Simulation summary

We ran DFT-HSE06 on orthorhombic IrCuAl2 in Cmme and found that its volume is 13.3 Å³ per atom.
When GeSe (Pnma) is measured, the volume is 22.57 Å³/atom (diffraction). We ran DFT (LDA) on hexagonal GeSe in P63/mmc and found that its volume is 21.3 Å³ per atom.